Within DFT-PBE, AgInO in #216 is found to have a formation energy from the elements of -0.25 eV atom⁻¹. Within DFT-PBEsol, a free-standing 2D crystal of Nb₄Te₃SSe₄ (uniaxially strained by +3.2% along a shortest lattice vector) (remark: doubtful) is found to have a work function φ of 4.92 eV. Within MEAM (force field), NiMnFe in #42 (+1% uniaxial deformation along [100]) is found to have a V/N of 11.8 Å³/atom. Within DFT-r2SCAN, a free-standing 2D crystal of zirconium chloronitride (-0.75% in-plane uniaxial strain perpendicular to the shortest lattice vector) is found to have an electron affinity χ of 4.73 eV. PbZrBa₂O₆ in #225 (-1% biaxial strain parallel to (111)) was studied in HSE06@PBE, where its calculated smallest valence-to-conduction band gap at the same k-point equals 4.247 eV. CuAl in #123 (+0.75% biaxial strain parallel to (001)) was studied in vdW-DF-cx, where its minimum optical phonon frequency ω_min at the Γ point (imaginary modes negative) equals 236.7 1/cm. Pb₃Si₃WO₁₂ in #146 was studied in DFT-PBEsol, where its conduction-band effective mass equals 3.48 m0. Within PET-OMat-S (machine-learned potential), Mg4Hg4S5Se3 in R3m is found to have a stiffness matrix element C44 of 14.61 GPa, a polycrystalline Poisson's ratio ν (Hill average) of 0.348, an aggregate compressional wave velocity V_P of 3.692 km s⁻¹, a transverse wave speed c_T in a polycrystalline solid of 1.781 km s⁻¹ and a Debye temperature derived from elastic moduli of 200.2 K. In experiments on ZrO2 (P21/c), the volume is 11.72 Å³/atom (diffraction). anatase-type zirconium(IV) oxide was studied in PET-OMAD-S (machine-learned potential), where its V/N equals 14.2 Å³/atom. Within DFT-PBE, HfMg₄SiO₈ in #216 is found to have a formation energy from the elements of -2.87 eV atom⁻¹. Al₂InP₃ in #156 (at a pressure of 4 GPa) was studied in GW (G0W0 from LDA), where its calculated smallest valence-to-conduction band gap at the same k-point equals 2.628 eV. ZrAl₂SrO₆ in #155 was studied in SevenNet-l3i5 (machine-learned potential), where its formation energy from the elements equals -2.97 eV atom⁻¹. Within DFT-PBEsol, Ba3HfNb2O9 in P4/mmm (at 3 GPa) is found to have a DOS near E_F (about ±0.4 eV) of 0.168 states/eV per atom. Within DFT-PBEsol, Al₂Mg₃N₄ in #15 is found to have a calculated smallest valence-to-conduction band gap at the same k-point of 2.779 eV. Ta₂LuScO₈ in #3 was studied in DFT-r2SCAN (remark: doubtful), where its hole effective mass m_h* harmonically averaged over directions equals 2.175 m0. Within DFT-PBE, Zr₅Si₃ in #193 (using the Ta₅Si₃ cell parameters) is found to have a DOS near E_F (about ±0.4 eV) of 0.456 states/eV per atom.